Simulation summary

RbYS2 in R-3m, no. 166 | r2SCAN | V/N 27.4 Å^3/atom [experiment: volume 26.95 Å³/atom (302 K, diffraction)]
rock salt lanthanum arsenide | HSE06 | V/N 29.5 Å^3/atom [experiment: volume 29.09 Å³/atom (diffraction)]
Rb7CaLu6F27 in R3, no. 146 | r2SCAN | V/N 17.2 Å^3/atom
NiGeS in P21/c, no. 14 | r2SCAN | V/N 15.2 Å^3/atom
TlGaAs2 in Pmc21, no. 26 | r2SCAN+rVV10 | V/N 26.1 Å^3/atom
KSrPdH4 in I4mm, no. 107 | r2SCAN | V/N 14.8 Å^3/atom
LiBeGe in P-6m2, no. 187 | PBE | V/N 13.8 Å^3/atom
boron trioxide-I | r2SCAN+rVV10 | V/N 8.9 Å^3/atom [experiment: volume 9.05 Å³/atom (diffraction)]
MoPoO4(SO4) in P3m1 | r2SCAN | V/N 13.7 Å^3/atom
SrTl3 in Pm-3m, no. 221 | PBEsol | V/N 29.0 Å^3/atom
Li2HfAs2 in P-3m1, no. 164 | r2SCAN | V/N 18.4 Å^3/atom
Ba2IrPdI in P-6m2, no. 187 | r2SCAN+rVV10 | V/N 32.2 Å^3/atom
AgPbCl3 in R3c, no. 161 | r2SCAN+rVV10 | V/N 27.1 Å^3/atom
CsGdS2 in R-3m | r2SCAN+rVV10 | V/N 29.3 Å^3/atom [experiment: volume 29.41 Å³/atom (293 K, diffraction)]
PrRh2IrB2 in P6222 | r2SCAN+rVV10 | V/N 13.5 Å^3/atom
La2YbS4 in I-42d, no. 122 | r2SCAN | V/N 23.2 Å^3/atom
Zr6IrBi2 in P-62m, no. 189 | r2SCAN | V/N 22.6 Å^3/atom
SrAg2 in Imma | r2SCAN | V/N 25.5 Å^3/atom [experiment: volume 25.57 Å³/atom (diffraction)]
CeCd(PO4)2 in I-4m2, no. 119 | r2SCAN+rVV10 | V/N 12.1 Å^3/atom
metaboric acid in P212121, no. 19 | PBEsol | V/N 7.0 Å^3/atom [experiment: HBO2 (P21/c): volume 8.79 Å³/atom (183 K, diffraction)]
LiRuGa2 in P4/mmm, no. 123 | PBEsol | V/N 13.5 Å^3/atom [experiment: LiRuGa2 (Fm-3m): volume 14.03 Å³/atom (diffraction)]
InGaCl4 in Pnna, no. 52 | r2SCAN+rVV10 | V/N 28.4 Å^3/atom
Sn2SI2 in R-3m, no. 166 | rev-vdW-DF2 | V/N 33.5 Å^3/atom [experiment: Sn2SI2 (Pnma): volume 32.63 Å³/atom (diffraction)]
matlockite-type strontium chlorofluoride | r2SCAN | V/N 19.8 Å^3/atom [experiment: volume 19.74 Å³/atom (diffraction)]
KNaNiO3 in Cmcm, no. 63 | r2SCAN+U | V/N 13.1 Å^3/atom
SrCd2Ge2 in I4/mmm | r2SCAN+rVV10 | V/N 23.5 Å^3/atom [experiment: volume 24.18 Å³/atom (diffraction)]
CdGa2I2Br6 in P-3, no. 147 | r2SCAN | V/N 43.9 Å^3/atom
Na3VSeS3 in Cc | r2SCAN | V/N 22.7 Å^3/atom
ReFeP in Pnma | r2SCAN+rVV10 | V/N 11.5 Å^3/atom
β-Ga2Se3 in Cc | optB86b-vdW | V/N 25.0 Å^3/atom [experiment: volume 24.56 Å³/atom (diffraction)]
TlBiSF2 in P3m1, no. 156 | r2SCAN+rVV10 | V/N 21.6 Å^3/atom
AlB2-type TaB2 in P6/mmm | PBEsol | V/N 9.0 Å^3/atom [experiment: volume 8.93 Å³/atom (diffraction)]